Simulation summary

Cu6SnWSe4S4 (Imm2) by HSE06 -> heat of formation -0.46 eV atom⁻¹
Ga3AlN3Sb (R3m) by HLE17 -> electronic density of states near the Fermi level (within about 0.2 eV) 0.286 states/eV per atom
Ti3Ni (#223) by LDA -> volume per atom 13.9 Å³ per atom
Mg2Zn4S3Se3 (#10) by r2SCAN -> average Zn-site bond length (6 nearest neighbors) 2.622 Å
K5PS (#123) by SCAN -> heat of formation -0.71 eV atom⁻¹
NiCoS2 (R-3m) by r2SCAN -> volume per atom 15.4 Å³ per atom
Nb6Pt3CuNi2 (#12), external pressure of 5 GPa by rev-vdW-DF2 -> theoretical energy band gap 0.00 eV
GaN (R3m), +0.8% biaxial strain in the (0001) plane by r2SCAN -> ΔE vs. the undeformed cell 2.046 meV/atom, mean biaxial stress (tension positive) 3.558 GPa
cubic BaF2 by PBEsol (remark: without LO-TO splitting) -> top zone-centre optical mode 243 cm^-1 [expt.: highest zone-centre phonon = 240.9 cm⁻¹ (fluorite, single crystal, 300 K, Raman spectroscopy)]
GeSiO4 (#109), uniaxial strain ε = +2% along [110] by G0W0+BSE -> refractive index at 589 nm including excitonic effects 1.905
ZrV3Co2 (Fmm2) by PBEsol (remark: doubtful: the cell and its end members may not have kept one structure) -> mixing enthalpy with respect to I4/mcm V2Co and I4/mcm Zr2Co 78.74 meV/atom
CsKNaP (#164) by PBEsol (remark: doubtful: it relaxed to a cell whose proportions differ from the given one's by over 8%) -> heat of formation -0.27 eV atom⁻¹